First-principles data

According to DFT-LDA, monoclinic ordered Ga0.5Al0.5P0.75As0.25 (Pm) (+3.6% (100) biaxial strain, out-of-plane dimension fixed) has a CBM effective mass of 0.08 m_e.
At the GGA-PBEsol level, orthorhombic AlW2N3 (Immm) shows a density of 12.82 g/cm^3, a ⟨d_NN⟩ of 2.028 Å, a lattice constant a of 2.821 Å, a b of 4.150 Å, a cell parameter along the c axis of 9.662 Å and a ⟨d_NN⟩ (Al site, 6-fold coordination) of 1.994 Å.
At the DFT-LDA level, orthorhombic VTaS5 (Pmm2) (at a pressure of 3 GPa) shows a total magnetic moment per atom of 0.0 μ_B/atom.
At the PW91 level, tetragonal AlInScN3 (I4mm) shows a calculated direct band gap of 1.010 eV.
At the PBE+D3(BJ) level, hexagonal ordered W0.5Mo0.5SSe (P-6m2) (+1.5% uniaxial strain parallel to [1-100]) shows a calculated direct band gap of 1.071 eV. In experiments on W0.5Mo0.5SSe (alloy, P63/mmc), the optical gap is 1.74 eV (nanostructure, UV-Vis absorbance).
According to GGA-PBEsol, rhombohedral Pd2ZrSrAs2 (R3m) has a formation energy from the elements of -0.8 eV atom⁻¹.
According to GGA-PBEsol, rhombohedral ordered In0.5Ga0.5As0.5P0.5 (R3m) has a density of 5.016 g/cm^3, a ⟨d_NN⟩ of 2.469 Å, a lattice constant a of 4.068 Å, a cell parameter along the c axis of 20.12 Å and a ⟨d_NN⟩ (P site, 4-fold coordination) of 2.474 Å.
According to GFN1-xTB (tight binding), Sn5Ge5Si2 (Cm) (+1.8% shear strain between [100] and [010]) has a strain energy of 0.753 meV/atom and a shearing stress (τ) of 0.481 GPa.
At the r2SCAN meta-GGA level, orthorhombic Sn3HfO8 (Pmmm) (at a pressure of 1.5 GPa) shows a CBM effective mass of 0.22 m_e.
At the AM05 level, cubic InMn3C (Pm-3m) (FM ordering) shows a total magnetic moment per atom of 0.9 μ_B/atom.
According to GLLB-SC, a sheet of Re2Se3S (remark: doubtful) has a CBM effective mass of 1.24 m_e.
According to GGA-PBE, beta-GaAlO3 (C2/m) (-1.2% biaxial strain in the (010) plane) has a longest Al bond length in the first coordination shell of 2.026 Å and a (010) out-of-plane strain of 0.611 %.
At the r2SCAN meta-GGA level, tetragonal NbZrPb2O6 (P4/mmm) shows a density of 8.295 g/cm^3, a ⟨d_NN⟩ of 2.202 Å, a lattice constant a of 5.813 Å, a cell parameter along the c axis of 4.114 Å and a ⟨d_NN⟩ (Pb site, 12-fold coordination) of 2.908 Å.
According to GGA-PBEsol, tetragonal BaTiO3 (P4mm) (on the lattice of PbTiO3) has an elastic constant C33 of 93.14 GPa, an elastic constant C44 of 103.0 GPa, a Poisson's ratio (Voigt–Reuss–Hill average) of 0.240, a longitudinal sound speed in the polycrystalline material of 6.210 km s⁻¹, a transverse elastic wave velocity in the polycrystal of 3.633 km s⁻¹ and a Debye temperature from elastic constants of 514.9 K. As measured, unstrained BaTiO3 (P4mm) has a C44 of 54.3 GPa (single crystal), a longitudinal speed of sound of 5.3 km/s (piezoelectric transducer material) and a transverse speed of sound of 3.16 km/s (ceramic, poled, 90° cut to poling axis). As measured, unstrained BaTiO3 (tetragonal, P4mm) has a C33 of 164.86 GPa (single crystal, 298 K) and a Poisson's ratio of 0.332 (polycrystal, 293 K, isotropic average from single-crystal data).
At the PET-OMat-S (machine-learned potential) level, FePtNi6 (P4/mmm) shows a volume of 12 Å³ per atom.
At the PBE+U level, orthorhombic Ta2Mn2SrO9 (Cmc2_1) shows a lattice constant a of 24.16 Å, a b of 5.597 Å and a cell parameter along the c axis of 5.512 Å.
At the CHGNet 0.3.0 (machine-learned potential) level, FeSi-type ruthenium monosilicide (remark: without LO-TO splitting) shows a highest phonon wavenumber at q = 0 (without LO–TO splitting) of 233 cm^-1.
At the GFN1-xTB (tight binding) level, monoclinic ordered Si0.875Ge0.125 (Cm) shows a volume of 22 Å³ per atom.
At the GGA-PBE level, a 2D sheet of Pd5CoCl2 shows a WF of 5.7 eV.
According to PBE+U, tetragonal NbMnLiO4 (P4_322) has a maximum local spin moment of 4.560 μ_B.
At the r2SCAN+D3(BJ) level, hexagonal B6N5Sb (P-6m2) shows a density of 3.057 g/cm^3, a ⟨d_NN⟩ of 1.640 Å, a lattice constant a of 2.841 Å, a cell parameter along the c axis of 19.94 Å and a ⟨d_NN⟩ (Sb site, 3-fold coordination) of 1.640 Å.
At the r2SCAN+D3(BJ) level, trigonal Al3B3N4As2 (P3m1) shows a lattice constant a of 2.946 Å, a cell parameter along the c axis of 20.69 Å, a density of 3.409 g/cm^3, a ⟨d_NN⟩ of 1.842 Å, a shortest bond length from As to its first coordination sphere of 2.044 Å and a longest As bond length in the first coordination shell of 2.511 Å.
At the r2SCAN meta-GGA level, Fe6PtGe (P4/mmm) (remark: doubtful: it includes the strain energy of another functional's geometry) shows a formation energy from the elements of -0.1 eV atom⁻¹.
According to GGA-PBE, hexagonal PbHgBaSe3 (P-6) has a volume of 43 Å³ per atom.
According to GGA-PBE, GeSiO4 (C2) (+0.75% uniaxial strain along [100]) (remark: doubtful) has a harmonic mean of the directional hole effective masses of 4.409 m_e.
According to PET-OMat-S+D3(BJ) (machine-learned potential), tetragonal ordered InP0.8As0.2 (I-4) has a lowest zone-centre optic mode frequency (negative when imaginary) of 66.65 cm^-1.
According to PET-MAD-S 1.6+D3(BJ) (machine-learned potential), Sb2Te3 (R-3m) (at 4 GPa) has a lowest zone-centre optic mode frequency (negative when imaginary) of 61.03 cm^-1.
According to AM05, FeMn2SnO6 (R3) (remark: not the ground state) has a total magnetic moment per atom of 1.2 μ_B/atom.
According to GGA-PBEsol, orthorhombic CuAsF4 (Cmmm) (at a pressure of 8 GPa) has a density of electronic states g(E) within roughly 0.2 eV on either side of the Fermi level of 0.482 states/eV per atom, a near-E_F spin polarization of -61.36 % and a maximum local spin moment of 0.171 μ_B.
According to GGA-PBE, tetragonal Sn9Ni7Sr4 (P-4m2) has a volume of 22 Å³ per atom.
At the GGA-PBE level, zinc blende gallium bismuthide (-3% (110) biaxial strain, out-of-plane dimension fixed) shows a lowest zone-centre optic mode frequency (negative when imaginary) of 182.9 cm^-1.
At the GGA-PBE level, InBAsSb (P3m1) (remark: doubtful) shows an elastic constant C44 of 29.83 GPa, a Poisson's ratio (Voigt–Reuss–Hill average) of 0.246, an empirically estimated Vickers hardness of 5.706 GPa, a longitudinal sound speed in the polycrystalline material of 4.459 km s⁻¹, a transverse elastic wave velocity in the polycrystal of 2.588 km s⁻¹ and a Debye temperature from elastic constants of 297.6 K.